Crystal & Space group & System & lab value & Functional & Remark & Result \\
\hline
CaSi$_{6}$ & Cmcm, #63 & - & - & LDA & - & N(E) within ~0.4 eV of E$_{F}$ 0.254 states/eV per atom \\
GeSiO$_{4}$ & Cmmm, #65 & - & - & PBEsol & - & lowest Γ-point phonon frequency excluding acoustic modes (imaginary reported as negative) 181.5 cm-1; average high-frequency dielectric constant 3.885 \\
MgCdSn$_{2}$O$_{6}$ & R3, #146 & +2% strain applied along the [1-100] axis & - & PBEsol & - & average electron effective mass 0.22 m0 \\
Sr$_{2}$Pb$_{2}$ZrSnTi$_{2}$O$_{12}$ & I4mm, #107 & (110) biaxial strain, ε = -2% & - & PBEsol & - & atomic volume 12.7 Å3/atom \\
Ac$_{2}$ZnPb & Fm-3m, #225 & - & - & PET-OMat-S (machine-learned potential) & - & G$_{H}$ 12.30 GPa; Hill-averaged Young's modulus 33.17 GPa; elastic modulus C$_{11}$ 46.56 GPa; elastic modulus C$_{12}$ 31.45 GPa; elastic modulus C$_{44}$ 17.06 GPa; Poisson's ratio (Voigt–Reuss–Hill average) 0.348 \\
InAlSb2 & I-42d & +2% biaxial strain in the (001) plane & - & PBEsol & - & atomic volume 32.4 Å3/atom \\
Cu2InGaO4 & P-3m1 & - & - & MS2 & doubtful: the gap is so narrow that the bands may be inverted & hole effective mass (harmonic mean over directions) 3.135 m0 \\
GdMn$_{2}$Co$_{9}$Ni & Imm2, #44 & - & - & PBE+U & - & magnetic moment per atom 0.99 μB per atom \\
Pb$_{3}$HfTi$_{2}$O$_{9}$ & P4mm, #99 & - & - & PBE & doubtful: it relaxed to a cell whose proportions differ from the given one's by over 8% & atomic volume 14.0 Å3/atom \\
Pt4InGa & P-6m2 & - & - & PBE & doubtful: it includes the strain energy of another functional's geometry & formation energy per atom -0.33 eV per atom \\
Al$_{2}$AsSb & P3m1, #156 & - & - & PBEsol0 & - & calculated direct gap E$_{g}$,dir 1.780 eV \\
In$_{4}$Se$_{3}$S & R3m, #160 & at 1 GPa & - & HSE06 & - & calculated energy band gap 0.80 eV \\
NbWV$_{2}$O$_{8}$ & P2/m, #10 & +1.5% strain applied along the [100] axis & - & PBE & - & distance from oxygen to the furthest atom in its first coordination sphere 2.032 Å; mean transverse strain ε$_{trans}$ -0.584 % \\
Ba$_{2}$Al$_{4}$AsP$_{3}$ & P2$_{1}$, #4 & -0.5% strain applied along the [100] axis & - & HSE06 & doubtful: it includes the strain energy of another functional's geometry & strain energy E$_{s}$ -0.253 meV atom⁻¹ \\
alpha-germanium telluride & - & +1% strain applied along the [11-20] axis & unstrained GeTe (Fm-3m): volume 27.27 Å³/atom (diffraction) & PET-MAD-S 1.6 (machine-learned potential) & - & atomic volume 27.9 Å3/atom \\
vanadium ditelluride & - & nanosheet & - & WC & doubtful & magnetic moment per atom 0.16 μB per atom \\